First-principles data

Measurements on Si0.5Ge0.5 (alloy, amorphous) find an optical gap of 1.43 eV (film, hydrogenated a-Si,Ge:H, about 50 at.% Ge, magnetron sputtered, Tauc plot). We ran GW (G0W0 from PBEsol) on orthorhombic ordered Si0.5Ge0.5 in Pnma, No. 62 (remark: doubtful: the step to a band edge, which was taken from another method's bands, may not hold here) and found that its computed energy gap is 0.72 eV.
We ran PBE on hexagonal Nb2TaHfN4 in P-6m2, No. 187 (P-6m2 ordering, 40% unlike pairs) and found that its DOS near EF (about ±0.4 eV) is 0.247 states/eV per atom.
We ran r2SCAN on a two-dimensional structure of ZrS2 (both in-plane lattice constants changed by -1.5%) and found that its strain-induced change in total energy is 5.797 meV atom⁻¹ and its mean normal membrane stress (tension positive) is -1.565 N/m.
We ran revPBE on rhombohedral Al3ScO6 in R3, No. 146 (remark: doubtful: it includes the strain energy of another functional's geometry) and found that its enthalpy of formation is -2.95 eV per atom.
When monoclinic MgGeO3 in Cm, No. 8 is calculated with PBEsol (remark: doubtful), the harmonic mean of the directional hole effective masses is 3.899 m₀.
When a two-dimensional structure of SnSSe is calculated with PBE (remark: doubtful), the E_vac − E_CBM is 5.43 eV.
We ran MACE-MPA-0 (machine-learned potential) on tetragonal Al5W2Ta3 in P4/mmm, No. 123 and found that its enthalpy of formation is -0.10 eV per atom.
We ran TPSS on monoclinic NbNiO2S2 in Pm, No. 6 (at 8 GPa) and found that its DOS near EF (about ±0.2 eV) is 0.540 states/eV per atom.
When RbPb2AsBr2 in P-6m2 is calculated with HSE03, the computed energy gap is 0.39 eV.
When monoclinic WTaZrSi6 in P2, No. 3 ([010] axis strained uniaxially by -1.5%) is calculated with PBEsol, the length of lattice vector a is 4.774 Å, the cell parameter along the b axis is 6.484 Å, the c lattice constant is 4.800 Å, the mass per unit volume is 8.005 g/cc, the average nearest-neighbor distance ⟨dNN⟩ is 2.533 Å and the shortest W nearest-neighbour distance is 2.542 Å.
When LaLuIn2O6 in R32 is calculated with HSE06, the computed direct gap Eg,dir is 4.266 eV.
Experiment gives AlP (F-43m) at ambient pressure an electronic permittivity of 7.54. We ran r2SCAN+D3(BJ) on wurtzite AlP in P63mc (at 1 GPa) and found that its lowest optical-branch frequency at the BZ center (negative for an imaginary mode) is 108.4 cm-1 and its orientationally averaged electronic relative permittivity εr,∞ is 7.369.
When rhombohedral Ga3Sc3YN7 in R3m, No. 160 is calculated with PBEsol, the enthalpy of formation is -1.18 eV per atom.
When hexagonal Pb3Ga in P63/mmc, No. 194 (+1% biaxial strain parallel to (0001)) is calculated with PBE, the average volume per atom is 29.7 A^3/atom.
When tetragonal ordered AgIn0.5Ga0.5S2 in I-4, No. 82 ([001] axis strained uniaxially by -2.4%) is calculated with PET-OMat-S (machine-learned potential), the strain-induced change in total energy is 1.055 meV atom⁻¹ and the uniaxial stress (+ tensile, − compressive) is -0.604 GPa.
We ran PBE on hexagonal FeMnY2O6 in P-6m2, No. 187 (at 16 GPa) (remark: not the ground state) and found that its total magnetic moment per atom is 0.77 Bohr magnetons per atom.